DFT results

| formula | symmetry | system | method | remark | result | experimental value |
|---|---|---|---|---|---|---|
| tetragonal terbium vanadium oxide TbVO<sub>4</sub> | I4<sub>1</sub>/amd, No. 141 | - | HSE06 | - | theoretical band gap 3.16 eV | - |
| tetragonal Sc<sub>4</sub>SiGeO<sub>10</sub> | I-4m2, No. 119 | - | r2SCAN | - | bulk modulus K 170 GPa | - |
| Mg2Ti4CN | P-3m1 | (11-20) surface, 6.1 Å film | PBEsol | - | surface energy γ 2.12 J/m2 | - |
| trigonal Zr<sub>2</sub>Pd<sub>4</sub>ZnAl intermetallic | P-3m1, No. 164 | (10-10) surface plane, d<sub>slab</sub> = 7.4 Å | PBEsol | - | surface energy γ 2.16 J/m2 | - |
| BaSrAg2Au2Sn2Se8 | P2 | - | PET-OMat-S (machine-learned potential) | - | polycrystalline shear wave velocity 1.033 km/s; Debye characteristic temperature from elastic data 112.7 K | - |
| tetragonal VCuZn<sub>6</sub> intermetallic | P4/mmm, No. 123 | - | r2SCAN | - | electronic DOS in a window of about ±0.4 eV centered on the Fermi energy 0.395 states/eV per atom | - |
| triclinic Bi<sub>4</sub>Sb<sub>2</sub>Se<sub>9</sub> | P-1, No. 2 | - | TM | doubtful: it includes the strain energy of another functional's geometry | ΔH<sub>mix</sub> relative to Bi<sub>2</sub>Se<sub>3</sub> (R-3m) and Sb<sub>2</sub>Se<sub>3</sub> (R-3m) -1.784 meV atom⁻¹ | - |
| baddeleyite-type TiO<sub>2</sub> | - | Te<sub>Ti</sub>, 1 out of 16 | LDA | - | theoretical largest gap near E<sub>F</sub> 1.549 eV; theoretical gap between the highest occupied and lowest unoccupied levels 1.549 eV | undoped TiO2 (phase not stated): band gap = 3.0 eV (bulk) |
| (100)-oriented tetragonal TiCs<sub>2</sub>Br<sub>5</sub>I surface | I4mm, No. 107 | d<sub>slab</sub> = 7.7 Å | HSE06 | - | valence band maximum below the vacuum level 6.80 eV | - |
| monoclinic zirconium platinum nickel germanide Zr<sub>2</sub>PtNiGe<sub>4</sub> | Pm, No. 6 | - | PBEsol | - | lattice parameter a 5.621 Å; b lattice parameter 3.792 Å; c-axis lattice parameter 6.380 Å | - |
| tetragonal NbV<sub>5</sub>Ni<sub>2</sub> intermetallic | P-4m2, No. 115 | - | r2SCAN | - | crystallographic density D<sub>x</sub> 7.356 g/cm3; average nearest-neighbor distance 2.406 Å; lattice parameter a 4.704 Å; c-axis lattice parameter 4.743 Å; mean V–neighbor distance (14 nearest neighbors) 2.739 Å; mean Nb–neighbor distance (14 nearest neighbors) 2.754 Å | - |
| rhombohedral cobalt palladium germanide CoPdGe<sub>4</sub> | R-3m, No. 166 | Pd<sub>Co</sub><sup>×</sup>, supercell of 24 atoms | HSE06 | - | electronic DOS in a window of about ±0.4 eV centered on the Fermi energy 0.281 states/eV per atom | - |
| fergusonite NbLaO<sub>4</sub> | - | - | vdW-DF-cx | - | theoretical largest gap near E<sub>F</sub> 3.826 eV; theoretical gap between the highest occupied and lowest unoccupied levels 3.826 eV | optical gap = 4.35 eV (from a fit that allows for excitons, at an unstated temperature, by diffuse reflectance, on a powder) |
| Ta5W3 | P4/mmm | (110) surface, 11.4 Å film | PBEsol | - | vacuum work function 4.85 eV | - |
| NiAs-type PtSn | P63/mmc | - | r2SCAN | - | cell volume per atom 20.3 Å3/atom | volume = 19.78 Å³/atom (diffraction) |
| tetragonal sodium lithium barium hydride NaLiBa<sub>2</sub>H<sub>6</sub> | P4/mmm, No. 123 | Ba<sub>Li</sub><sup>×</sup>, supercell of 40 atoms | r2SCAN | - | total spin magnetic moment of the cell 1 Bohr magnetons; largest single-site spin moment (m<sub>max</sub>) 0.064 Bohr magnetons | - |